Crystal  Method  Mean atomic volume [Å³ per atom]  measured
LiNbO3-type lithium tantalate  r2SCANh  10.4  volume = 10.56 Å³/atom (diffraction)